Calculated properties

According to PET-MAD-S 1.6+D3(BJ) (machine-learned potential), SNF (space group P-42₁c, #114) has a volume of 14.1 A^3/atom.

According to HSE06 hybrid DFT, VPd3 (space group R-3m) (remark: doubtful) has a volume of 14.9 A^3/atom. When VPd3 (I4/mmm) is measured, the volume is 14.34 Å³/atom (diffraction).

At the DFT-LDA level, Al3P2Sb (space group Imm2) shows a volume of 22.5 A^3/atom.

According to HSE06 hybrid DFT, Ni₄Au (space group R-3m, #166) (external pressure of 2 GPa) (remark: doubtful: the cell isn't fully relaxed) has a volume of 12.8 A^3/atom.

At the DFT (PBEsol) level, Hf₂WAg (space group P4/mmm, #123) shows a volume of 18.6 A^3/atom.

According to r2SCAN+rVV10, BaPdO₃ (space group P6₃/mmc, #194) has a volume of 14.5 A^3/atom.

According to r2SCAN meta-GGA, NaZnP (space group P4/nmm, #129) has a volume of 18.5 A^3/atom.

At the DFT (PBEsol) level, Ge3SiO8 (space group P2/m) shows a volume of 9.0 A^3/atom.

According to OFR2, CuAlSiSe4 (space group I-4) has a volume of 22.7 A^3/atom.

According to r2SCAN meta-GGA, TaNbMoMn (space group Imm2, #44) has a volume of 15.5 A^3/atom.

At the DFT (PBEsol) level, Al8Ga (space group I4/mmm) shows a volume of 16.3 A^3/atom.

According to MEAM (force field), Fe₂Co (space group I4/mmm, #139) has a volume of 11.6 A^3/atom.